Calculated properties

Task: estimate the vdW-DF3-opt1 result for CsLiCu2Br4 [I222] (+1% uniaxial strain along [100]).
Answer: theoretical direct gap Eg,dir 2.748 eV

Task: estimate the DFT (LDA) result for MgZn3S2Te2 [R3m] (on the lattice of CdZn3S2Te2).
Answer: theoretical direct gap Eg,dir 0.249 eV

Task: estimate the HSE06+D3 result for 3R-molybdenum diselenide (-3% uniaxial strain along [11-20]).
Answer: theoretical direct gap Eg,dir 2.149 eV, energy relative to the unstrained structure 11.55 meV/atom and σ (uniaxial, tension positive) -6.232 GPa
As measured, unstrained MoSe2 (P63/mmc) has a smallest direct gap of 1.55 eV (single crystal, 300 K, A exciton transition energy, exciton binding not added, piezoreflectance).

Task: estimate the hybrid DFT (HSE06) result for Ga1 O3 Sc1 [Pcca].
Answer: theoretical direct gap Eg,dir 5.376 eV

Task: estimate the GW (G0W0 from HSE06) result for tetradymite Bi2Te2S (+3.38% shear strain between [1-100] and [0001]).
Answer: theoretical direct gap Eg,dir 0.815 eV
Experiment gives unstrained Bi2Te2S (R-3m) a band gap of 0.22 eV (polycrystal, from the Seebeck coefficient against temperature).

Task: estimate the HSE06+D3(BJ) result for monoclinic arsenic triselenide (+0.75% biaxial strain in the (010) plane).
Answer: theoretical direct gap Eg,dir 2.353 eV
As measured, unstrained As2Se3 (phase not stated) has a smallest direct gap of 2.0 eV (single crystal, 300 K, optical absorption).

Task: estimate the HSE06+D3(BJ) result for Ga4 S2 Se1 Te1 [Cm] (+2% biaxial strain in the (100) plane, other dimensions held).
Answer: theoretical direct gap Eg,dir 1.316 eV, energy relative to the unstrained structure 7.405 meV/atom and average in-plane stress (σxx + σyy)/2 (tensile > 0) 2.377 GPa

Task: estimate the hybrid DFT (HSE06) result for Cs2ZrBr5I [I4mm] (+1.6% biaxial strain in the (100) plane, other dimensions held).
Answer: theoretical direct gap Eg,dir 3.444 eV

Q: What does MS1 give for Ca1 Pd1 Te1 [F-43m] (remark: doubtful: the gap is so narrow that the bands may be crossed or inverted)?
A: The theoretical direct gap Eg,dir is 0.065 eV.

Task: estimate the hybrid DFT (HSE06) result for TlLiMg3O4 [Cm].
Answer: theoretical direct gap Eg,dir 3.901 eV

Q: What does r2SCAN0 give for As3 Ga5 P1 Sb1 [R3m]?
A: The theoretical direct gap Eg,dir is 1.356 eV.

Q: What does r2SCANh give for Hg2 S1 Se2 Zn1 [Cmc21]?
A: The theoretical direct gap Eg,dir is 0.804 eV.

Q: What does WC give for Al2 N4 Sc1 Y1 [P2/m] (+1.2% biaxial strain in the (001) plane)?
A: The theoretical direct gap Eg,dir is 0.680 eV.

Q: What does DFT (PBEsol) give for Ag1 Se2 Y1 [P3m1]?
A: The theoretical direct gap Eg,dir is 1.514 eV.

Q: What does optB86b-vdW give for Hg1 Pb4 S5 [I4]?
A: The theoretical direct gap Eg,dir is 1.049 eV.

Q: What does r2SCAN+D3(BJ)-ATM+SOC give for Cu2 P1 S8 Sb1 [C2]?
A: The theoretical direct gap Eg,dir is 1.088 eV.